Simulation summary

formula & space group & experimental value & method & remark & calculated band gap E_g [eV] \\
\hline
Sr2ZnOsO6 & No. 14 & - & r2SCAN meta-GGA & - & 0.00 \\
Ga2TeS2 & No. 109 & - & HSE06 hybrid DFT & - & 2.88 \\
Au4(SO4)Te & No. 198 & - & DD-r²SCANH with spin-orbit coupling & - & 1.11 \\
FeAsTe & No. 14 & - & HSE06 hybrid DFT & - & 1.55 \\
Tl2SeBr4 & No. 139 & - & HSEsol & - & 2.21 \\
Ca2BiScO6 & No. 14 & - & HSE06 hybrid DFT & - & 3.78 \\
SrTa4O11 & No. 182 & - & HSE06 hybrid DFT & - & 5.10 \\
MgSi16O32 & P2/m & - & HSE06 hybrid DFT & - & 3.25 \\
BaSnTeO6 & No. 149 & - & HSE06+D3 & - & 4.79 \\
MgSb2O6 & P-31m & MgSb2O6 (P42/mnm): optical gap 4.3 eV (powder, optical) & r2SCAN meta-GGA & - & 3.10 \\
Sr2CuO2Cl & No. 166 & - & r²SCAN+U+rVV10 & - & 3.26 \\
Y4Te7 & No. 111 & - & HSE06 hybrid DFT & - & 0.00 \\
Na6Ba2Mg & C2/m & - & r2SCAN meta-GGA & - & 0.00 \\
Hf5In & Cmmm & - & r2SCAN meta-GGA & - & 0.00 \\
NaCdSbS3 & C2/c & - & HSE06 hybrid DFT & - & 2.38 \\
Cu2BeSnTe4 & I-42m & - & HSE06 hybrid DFT & - & 0.30 \\
PdSeS & P212121 & PdSeS (alloy, Pbca): band gap 0.65 eV & DD-r²SCANH with spin-orbit coupling & - & 0.56 \\
ordered Sn0.75Ge0.25O2 & No. 154 & - & r2SCAN meta-GGA & - & 2.64 \\
GdCo3Si2 & Imma & - & r2SCAN meta-GGA & - & 0.00 \\
Ta4CoAs & No. 125 & - & r²SCAN+rVV10 & - & 0.00 \\
K2Dy(CO3)(PO4) & P21/m & - & HSE06 hybrid DFT & 4f levels left out & 6.23 \\
CaNi4In6 & No. 121 & - & r2SCAN meta-GGA & - & 0.00 \\
CaSc2Te4 & P2/m & - & HSE06 hybrid DFT & - & 0.85 \\
CsAuSiS3 & No. 12 & - & HSE06 hybrid DFT & - & 2.85 \\